Simulation summary

Crystal	Symmetry	Case	lab value	Theory	Remark	Result
Co2NiCu	C2/m	-	-	PBEsol	-	total magnetic moment per atom 0.98 μB/atom
eta2-AlCu	-	(100) facet, 10.9 Å thick film	-	PBE	-	E$_{surf}$ 1.49 J m-2
TaMo	Cmmm	(100) surface, 9.7 Å film	-	PET-OMat-S (machine-learned potential)	-	E$_{surf}$ 3.04 J m-2
tetragonal KLiZnS$_2$	#119	(100) facet, 5.9 Å thick film	-	MS2	-	electron affinity 2.93 eV
wurtzite AlAs	#186	(10$\bar{1}$0) facet, 13.9 Å thick film	AlAs (F-43m): ionisation energy 6 eV	HSE03	-	VBM depth below vacuum 5.68 eV
rhombohedral GeSi$_9$	#160	neutral Si$_{Ge}$, 40-atom host supercell, Si-rich regime	-	SevenNet-0 (machine-learned potential)	-	E$_f$ -0.01 eV
BaNCSCl	P21/m	-	-	PBEsol	-	formation enthalpy -1.13 eV per atom
monoclinic Sc$_3$AlN$_4$	#12	-	-	PET-MAD-S 1.6 (machine-learned potential)	-	formation enthalpy -1.97 eV per atom
CsZr2As2	I4/mmm	(100) surface, 6.8 Å film	-	PBE	-	calculated band gap 0.00 eV
rock-salt TiC	#225	-	volume 10.13 Å³/atom (diffraction)	PET-OMAD-S (machine-learned potential)	-	volume per atom 9.9 Å³/atom
tetragonal SnSiC$_2$	#122	-	-	PBE	-	formation enthalpy 0.28 eV per atom
GeCrTe3	R-3	sheet, 1 layer	-	WC	-	VBM depth below vacuum 4.96 eV
monoclinic SnSi$_2$O$_6$	#5	neutral V$_{Sn}$, calculated in a cell of 36 atoms	-	PBEsol	-	total spin moment m$_s$ of the cell 4 μB; maximum spin magnetic moment on a single atom 0.612 μB
CoSi	-	thin film exposing the (001) face, around 9 Å in thickness	-	PBE	-	lattice parameter along the a axis 4.429 Å; b-axis length 4.429 Å; mean NN distance 2.309 Å; thickness excluding van der Waals radii 7.351 Å
trigonal GeSSe	#156	-	-	CHGNet 0.3.0+D3(BJ) (machine-learned potential)	-	volume per atom 20.5 Å³/atom
monoclinic Ta$_3$Nb$_5$N$_8$	#6	vanadium replacing Nb (site 1 of 5), substitution level 1/10	-	PBEsol	-	lattice parameter along the a axis 5.096 Å; b-axis length 5.503 Å; lattice constant c 5.889 Å; mean dopant-site bond length (CN = 6) 2.148 Å; volume change per atom -1.120 %
orthorhombic W$_2$Co$_2$BP	#31	-	-	PBE	-	average DOS within approximately ±0.4 eV of the Fermi level 0.617 states/eV per atom
Na12Zn2SeS7	P3m1	-	-	PET-OMat-S (machine-learned potential)	-	speed of sound (shear waves, polycrystal) 2.366 km s⁻¹; θ$_D$ from the mean sound velocity 279.6 K
trigonal AuPdSn$_2$	#164	(11$\bar{2}$0) facet, 8.5 Å thick film	-	PBE	-	average DOS within approximately ±0.2 eV of the Fermi level 0.540 states/eV per atom
NaTl-type NaIn	-	(001) facet, 5.6 Å thick film	-	LDA	doubtful: it includes the strain energy of another functional's geometry	E$_{surf}$ 0.58 J m-2
V$_2$AlC MAX phase	-	P$_{C}$, substitution level 1/8	-	LDA	-	average DOS within approximately ±0.4 eV of the Fermi level 0.612 states/eV per atom
trigonal Li$_4$SO$_3$	#156	-	-	PBE	-	formation enthalpy -1.23 eV per atom
trigonal NbVC	#156	(11$\bar{2}$0) facet, 4.5 Å thick film	-	PBEsol	-	average DOS within approximately ±0.2 eV of the Fermi level 0.892 states/eV per atom
orthorhombic Cd$_2$Zn$_2$SeS$_3$	#42	-	-	GLLB-SC	-	average electron effective mass 0.16 m0
rhombohedral GeSi$_3$	#160	-	-	r2SCAN+rVV10	-	calculated minimum direct band gap 1.454 eV
Si4GeSn3	P2	Sb substituting for Sn (next to 2 Si and 2 Sn), 1 in 12	-	PBE	-	substitution energy E$_{sub}$ 0.34 eV
rock-salt TaC	#225	neutral O$_{i}$, 32-atom host supercell, Ta-rich regime	-	PBE	-	E$_f$ 2.16 eV
orthorhombic IrNiGeSi	#31	(100) facet, 3.5 Å thick film	-	PBE	-	calculated band gap 0.00 eV
orthorhombic Ta$_3$CN$_2$	#38	(010) facet, 18.3 Å thick film	-	MACE-MPA-0 (machine-learned potential)	-	E$_{surf}$ 2.34 J m-2
trigonal Ga$_3$AlN$_2$As$_2$	#156	-	-	PBE	-	lattice parameter along the a axis 3.625 Å; lattice constant c 12.13 Å
B1 LaP	-	Ba$_{La}$, substitution level 1/16	-	PBEsol	-	lattice parameter along the a axis 6.006 Å; mean dopant-site bond length (CN = 6) 3.112 Å; volume change per atom 1.394 %
hexagonal MgZnO$_2$	#187	N$_{O}$ (next to 3 Mg and 2 Zn), substitution level 1/16	-	PBE	-	lattice parameter along the a axis 3.524 Å; lattice constant c 4.318 Å; mean dopant-site bond length (CN = 5) 2.074 Å; volume change per atom 0.243 %